Calculated properties

According to HSE12, orthorhombic CaGa2S2Se2 (Cccm, orthorhombic) (on the lattice of SrGa2S2Se2) has a wavenumber of the lowest-lying optical phonon at the Brillouin zone centre (negative if imaginary) of 40.52 1/cm.
At the DFT-PBEsol level, 4H-ZnS shows a wavenumber of the lowest-lying optical phonon at the Brillouin zone centre (negative if imaginary) of 56.89 1/cm, a Tr(κL)/3 at 300 K of 34.38 W m⁻¹ K⁻¹, a basal-plane (⊥ c) lattice thermal conductivity at T = 300 K of 34.91 W m⁻¹ K⁻¹, a κL,c(300 K) of 33.32 W m⁻¹ K⁻¹ and an isotopically pure lattice thermal conductivity κ_pure at 300 K, averaged over x, y and z of 38.84 W m⁻¹ K⁻¹. When ZnS (cubic, F-43m) is measured, the thermal conductivity is 27 W/(m K) (single crystal, undoped). When ZnS (wurtzite, P63mc) is measured, the thermal conductivity is 27 W/(m K) (in the basal plane). When ZnS (zincblende, F-43m) is measured, the thermal conductivity is 26.4 W/(m K) (273 K).
According to rigid-ion Morse (force field), Ruddlesden-Popper Ba2ZrO4 has a wavenumber of the lowest-lying optical phonon at the Brillouin zone centre (negative if imaginary) of 81.40 1/cm.
At the DFT-PBEsol level, hexagonal SrAuAs (P6_3/mmc, hexagonal) (remark: doubtful: differences from other cells or methods may come from unequal k-meshes, smearings or other settings) shows a wavenumber of the lowest-lying optical phonon at the Brillouin zone centre (negative if imaginary) of 53.34 1/cm.
According to DFT (r2SCAN), tetragonal Zr2MoAg (P4/mmm, tetragonal) has a wavenumber of the lowest-lying optical phonon at the Brillouin zone centre (negative if imaginary) of 90.20 1/cm.
According to PET-OMat-S (machine-learned potential), hexagonal NiCu2Sn2 (P-6m2, hexagonal) has a wavenumber of the lowest-lying optical phonon at the Brillouin zone centre (negative if imaginary) of 87.88 1/cm.
According to DFT-PBEsol, orthorhombic BaCu2HfS4 (I222, orthorhombic) (-1.2% uniaxial strain along [100]) has a wavenumber of the lowest-lying optical phonon at the Brillouin zone centre (negative if imaginary) of -31.43 1/cm, an ε∞ (isotropic average) of 7.280 and a n∞ (orientational average) of 2.698.
According to DFT (r2SCAN), BaAg2Ge2 (I4/mmm) has a wavenumber of the lowest-lying optical phonon at the Brillouin zone centre (negative if imaginary) of 46.09 1/cm.
According to hybrid DFT (HSE06), tetragonal TiGa2Al (I-4m2, tetragonal) has a wavenumber of the lowest-lying optical phonon at the Brillouin zone centre (negative if imaginary) of 130.3 1/cm.
At the hybrid DFT (HSE06) level, cubic MnPt7 (Fm-3m, cubic) (remark: not the ground state) shows a wavenumber of the lowest-lying optical phonon at the Brillouin zone centre (negative if imaginary) of 85.26 1/cm.
According to DFT (r2SCAN), Be2CdS2Se (Cmc21) has a wavenumber of the lowest-lying optical phonon at the Brillouin zone centre (negative if imaginary) of 64.81 1/cm, an ε∞ (isotropic average) of 5.613 and a n∞ (orientational average) of 2.369.
According to WC, tetragonal KNaHgTe2 (I-4m2, tetragonal) has a wavenumber of the lowest-lying optical phonon at the Brillouin zone centre (negative if imaginary) of 57.25 1/cm.
According to PET-MAD-S 1.6 (machine-learned potential), orthorhombic Nb3MoCN2 (Imm2, orthorhombic) has a wavenumber of the lowest-lying optical phonon at the Brillouin zone centre (negative if imaginary) of 81.87 1/cm.
According to r2SCAN+D3(BJ)-ATM, tetragonal Li2O (P4_2/mnm, tetragonal) (-2.4% biaxial strain in the (110) plane) has a wavenumber of the lowest-lying optical phonon at the Brillouin zone centre (negative if imaginary) of 116.7 1/cm, an ε∞ (isotropic average) of 2.811 and a n∞ (orientational average) of 1.677. Experimentally, unstrained Li2O (Fm-3m) has an electronic permittivity of 2.68 (infrared reflectivity). Experimentally, unstrained Li2O (cubic, Fm-3m) has a refractive index of 1.644 (at 589 nm, 298 K).
According to DFT-PBEsol, monoclinic ordered Sn0.25Si0.25Ge0.5 (Pm, monoclinic) (+2% uniaxial strain along [010], other dimensions held) has a wavenumber of the lowest-lying optical phonon at the Brillouin zone centre (negative if imaginary) of 44.96 1/cm.
According to SevenNet-l3i5 (machine-learned potential), tetragonal Ag2CdPbTe4 (I-42m, tetragonal) has a wavenumber of the lowest-lying optical phonon at the Brillouin zone centre (negative if imaginary) of 26.98 1/cm.